Computed values

GaIn3Se3Te in P3m1, +1.2% biaxial strain in the (0001) plane; PBE+D3(BJ); strain-induced change in total energy: 1.457 meV per atom; average in-plane stress (σxx + σyy)/2 (tensile > 0): 0.790 GPa
dolomite-type MgCdC2O6 in R-3, +5.4% shear strain between [1-100] and [0001]; GLLB-SC; calculated min. direct gap: 6.785 eV
CoMnPt2 in Pmmm, -3.6% uniaxial strain along [100]; DFT-PBEsol; lattice parameter along the a axis: 2.603 Å; cell length b: 3.727 Å; unit cell dimension c: 5.387 Å; crystallographic density Dx: 16.01 g/cm^3; avg. NN distance rNN: 2.603 Å; shortest Co–neighbor distance in the first coordination shell: 2.603 Å
Pb2Pt in P31m; DFT-PBE; V/N: 26.4 Å3/atom
Ni2Pd in Immm; PET-OMat-S (machine-learned potential); lowest optical phonon frequency at Γ (imaginary shown as negative): 145.2 1/cm
Al5As3P2 in R3m; PET-OMat-S (machine-learned potential); lowest optical phonon frequency at Γ (imaginary shown as negative): 54.49 1/cm
Nb2O5 in Pbam, +0.5% uniaxial strain along [010]; DFT-PBEsol; calculated energy gap: 2.56 eV; vs experiment: unstrained Nb2O5 (U3O8 type): band gap = 3.3 eV
AlGa4N5 in R3m, +1.12% shear strain between [1-100] and [0001]; GFN1-xTB (tight binding); strain-induced change in total energy: 0.239 meV per atom; τ: 0.536 GPa
AsIn2P in P-4m2; revPBE; V/N: 28.6 Å3/atom
W3MoS8 in P-6m2, at 4 GPa; HSE06@PBE; calculated energy gap: 1.05 eV; vs experiment: Mo0.25W0.75S2 (alloy, P63/mmc): band gap = 2.27 eV (1 layer, 300 K, scanning tunnelling spectroscopy)
BaCdCl2F2 in R-3m, on the lattice of BaHgF2Cl2; HSE06@PBE; calculated min. direct gap: 5.202 eV
Au4PbSnP4 in Amm2; PET-OMat-S (machine-learned potential); polycrystalline shear modulus in the Voigt-Reuss-Hill approximation: 25.73 GPa; Young's modulus E in the Hill approximation: 69.63 GPa
Mg4S3Te in Pm, +0.75% uniaxial strain along [010]; DFT-r2SCAN; lattice parameter along the a axis: 9.696 Å; cell length b: 4.205 Å; unit cell dimension c: 9.870 Å; crystallographic density Dx: 2.655 g/cm^3; avg. NN distance rNN: 2.495 Å; shortest S–neighbor distance in the first coordination shell: 2.440 Å
Hg2SeTe in P3m1, on the lattice of Cd2SeTe; Stillinger-Weber (force field); polycrystalline shear modulus in the Voigt-Reuss-Hill approximation: 16.01 GPa; Young's modulus E in the Hill approximation: 43.12 GPa; second-order elastic constant C11: 68.96 GPa; second-order elastic constant C12: 37.25 GPa; second-order elastic constant C13: 33.81 GPa; second-order elastic constant C33: 73.39 GPa
CuVOTe in P4/nmm, -0.5% biaxial strain in the (001) plane; DFT-PBEsol; DOS near EF (about ±0.2 eV): 0.491 states/eV per atom; spin polarization near the Fermi level: 74.78 %; maximum site-projected spin moment: 1.985 μB; strain-induced change in total energy: 0.464 meV per atom; average in-plane stress (σxx + σyy)/2 (tensile > 0): -0.980 GPa
Hg2S3SeZn2 in P3m1; PET-OMat-S (machine-learned potential); polycrystalline shear modulus in the Voigt-Reuss-Hill approximation: 21.60 GPa; Young's modulus E in the Hill approximation: 57.07 GPa; second-order elastic constant C11: 76.61 GPa; second-order elastic constant C12: 38.43 GPa; second-order elastic constant C13: 36.52 GPa; second-order elastic constant C33: 106.0 GPa
TiTaNbN3 in C2/m; PET-MAD-S 1.6 (machine-learned potential); highest Γ-point phonon frequency of the simulation cell: 594.7 1/cm; relative energy vs. Imm2 ordering: -1.148 meV per atom
SnSi5C6 in P3m1, +1.5% uniaxial strain along [11-20]; DFT (LDA); average transverse strain: -0.251 %
BaGeMn in P4/nmm, -2.4% biaxial strain in the (001) plane, other dimensions held; vdW-DF-cx; DOS near EF (about ±0.2 eV): 0.554 states/eV per atom; maximum site-projected spin moment: 3.509 μB; vs experiment: unstrained BaGeMn (P4/nmm): ordered moment = 3.7 μB (powder, for Mn, neutron diffraction)
As3GaIn2 in I-4m2, +2.4% biaxial strain in the (001) plane; DFT-PBEsol (remark: without LO-TO splitting); highest phonon wavenumber at q = 0 (without LO–TO splitting): 233 1/cm
GaP in R-3m; DFT-PBEsol (remark: doubtful); ⟨ε∞⟩: 12.63; mean long-wavelength refractive index: 3.554; vs experiment: GaP (F-43m): electronic permittivity = 9.036 (300 K), refractive index = 3.31
trigonal Mg3Sb2, +1% biaxial strain in the (11-20) plane; PBEsol+D3(BJ); lowest optical phonon frequency at Γ (imaginary shown as negative): 79.99 1/cm
BaO6SrTi2 in Imm2, -1.5% biaxial strain in the (001) plane; MACE-MPA-0 (machine-learned potential); strain-induced change in total energy: 6.265 meV per atom; average in-plane stress (σxx + σyy)/2 (tensile > 0): -5.330 GPa
Mg3O4Zn in Pm-3m, -0.5% uniaxial strain along [110]; PBE+D3; calculated energy gap: 2.06 eV